- C14 Fe2Sc (#194), biaxially strained by -2% in the (10-10) plane: PBE electronic DOS in a window of about ±0.4 eV centered on the Fermi energy 0.937 states/eV per atom, spin polarisation in the vicinity of the Fermi level 3.65 %, maximum local spin moment 1.449 Bohr magnetons
- AlCuAg2 (#123): PBEsol a-axis lattice constant 3.997 Å, length of lattice vector c 3.716 Å, volumetric mass density 8.568 g/cm3, average nearest-neighbour interatomic distance 2.729 Å, shortest Al–neighbor distance in the first coordination shell 2.729 Å, maximum first-shell bond length around aluminum 2.826 Å
- PbGe3O8 (#65): r²SCAN+rVV10 (remark: without LO-TO splitting) highest Γ-point phonon frequency 818 cm⁻¹
- Sn6SSe3Te2 (#156): MACE-MPA-0 (machine-learned potential) atomic volume 29.1 Å³ per atom
- MnAgRb2F6 (#225), [111] axis strained uniaxially by -0.8%: PBEsol atomic volume 15.7 Å³ per atom
- MnTiCa2O6 (#123), at a pressure of 12 GPa: LDA (remark: not the ground state) atomic volume 10.0 Å³ per atom
- CuCd (#99): PBEsol (remark: doubtful) length of lattice vector c 10.01 Å
- Th2SbN2 (#139), biaxially strained by -2% in the (001) plane: CHGNet 0.3.0 (machine-learned potential) lowest ω_opt(Γ) (< 0 if imaginary) 47.92 cm⁻¹
- η-Co3Mo3C: PBE a-axis lattice constant 11.04 Å; vs expt.: a = 11.058 Å (295 K, time-of-flight powder neutron diffraction)
- wurtzite InAs (P63mc): r²SCAN arithmetic mean of the Voigt and Reuss shear moduli 28.40 GPa, Young's modulus (Voigt–Reuss–Hill average) 73.18 GPa, C11 99.08 GPa, C12 42.31 GPa, C13 30.11 GPa, C33 115.3 GPa; vs expt.: InAs (F-43m): shear modulus 28 GPa, Young's modulus 76 GPa (polycrystal)
- TaCrTe4 (#10), [010] axis strained uniaxially by +1%: LDA magnetic moment 0.43 Bohr magnetons per atom
- CrTaP8 (#5): AM05 atomic volume 15.8 Å³ per atom
- indium(II) sulfide (InS), isolated sheet: PBEsol electron affinity 4.49 eV
- nickel monogermanide (NiGe) (#191): PBE atomic volume 14.4 Å³ per atom; vs expt.: NiGe (Pnma): volume 13.40 Å³/atom (diffraction)
- ordered Hf0.5Zr0.5O2 (#115), [110] axis strained uniaxially by -0.8%: PBEsol lowest ω_opt(Γ) (< 0 if imaginary) 101.5 cm⁻¹, direction-averaged optical dielectric constant 5.363, orientationally averaged refractive index in the long-wavelength limit 2.316
- ordered Sn0.5Si1.5GeC (#8), [100] axis strained uniaxially by +2%: PET-OMat-S (machine-learned potential) atomic volume 17.2 Å³ per atom